Simulation summary

BaCu2S2 (#139); GW (G₀W₀@PBE); theoretical smallest direct gap: 0.911 eV [experiment: BaCu2S2 (α, Pnma): band gap = 2.3 eV]
In3GaAl2As6 (#8), +1.2% (001) biaxial strain; r2SCANh; theoretical smallest direct gap: 1.191 eV; median of the optical transition energies: 4.559 eV
KNaSrCaBr6 (#146); CAM-B3LYP; theoretical smallest direct gap: 8.457 eV
LaScAg2Cd2As4 (P3m1), on the lattice of LaScAg2Cd2P4; HSE06; theoretical smallest direct gap: 1.080 eV
Sr2SbTaO6 (#148), at a pressure of 6 GPa; r²SCAN; theoretical smallest direct gap: 1.587 eV
Ba3PbW2O6F8 (#1); mBJ; theoretical smallest direct gap: 4.240 eV
GaNbO4 (Pnc2); MS2; theoretical smallest direct gap: 3.544 eV
CCl2OS (#14); DD-r2SCANH+SOC; theoretical smallest direct gap: 5.871 eV
scheelite-type yttrium orthovanadate (#88), at a pressure of 3 GPa; HSE06; theoretical smallest direct gap: 4.503 eV [experiment: YVO4 (I41/amd) at ambient pressure: band gap = 3.78 eV (optical absorption)]
Ca2ScBiO6 (Fm-3m), on the lattice of Sr2ScBiO6; HSE06; theoretical smallest direct gap: 3.860 eV
C2H4N2Se2 (#14), at a pressure of 1 GPa; r2SCAN+D4; theoretical smallest direct gap: 1.945 eV
Ga3Al2P4Sb (#44); HSE06; theoretical smallest direct gap: 1.578 eV
InB2Al2P5 (#20); PBEsol; theoretical smallest direct gap: 0.417 eV
C2N2Te3 (Pnma), +3.6% biaxial strain in the (100) plane, other dimensions held; r2SCAN+D3(BJ); theoretical smallest direct gap: 1.835 eV
FeSbTe (#14), [100] axis strained uniaxially by +2.25%; revPBE0; theoretical smallest direct gap: 1.567 eV
tetragonal tin monoxide, under +3.6% shear between [001] and [110]; r2SCAN+D3(BJ) (remark: doubtful: the gap is so narrow that the bands may be crossed or inverted); theoretical smallest direct gap: 2.233 eV [experiment: unstrained SnO (P4/nmm): smallest direct gap = 2.27 eV]
C5H7N3O3 (#14); HSE06+D3(BJ); theoretical smallest direct gap: 3.255 eV
karrooite (magnesium dititanate) (#63); HSE06; theoretical smallest direct gap: 4.564 eV [experiment: band gap = 3.6 eV (298 K)]
In7GaSe4S4 (#156); GW (G₀W₀@r2SCAN); theoretical smallest direct gap: 1.566 eV
CdZrO3 (R-3); PBEsol; theoretical smallest direct gap: 3.304 eV
Ca6MoWO12 (R-3), +3% uniaxial strain along [11-20]; HSE06; theoretical smallest direct gap: 4.115 eV
SrPtBr6 (#148); HSE06; theoretical smallest direct gap: 2.574 eV; modulus of rigidity (Hill average): 8.88 GPa; VRH-averaged elastic modulus E: 23.21 GPa; elastic stiffness coefficient c11: 30.40 GPa; elastic stiffness coefficient c12: 10.74 GPa; elastic stiffness coefficient c13: 15.40 GPa
C3H9ClSi (#11), under +1.8% shear between [001] and [010]; MGGAC; theoretical smallest direct gap: 7.074 eV
stannite Cu2CdGeTe4, [001] axis strained uniaxially by -1%; HSE06; theoretical smallest direct gap: 0.692 eV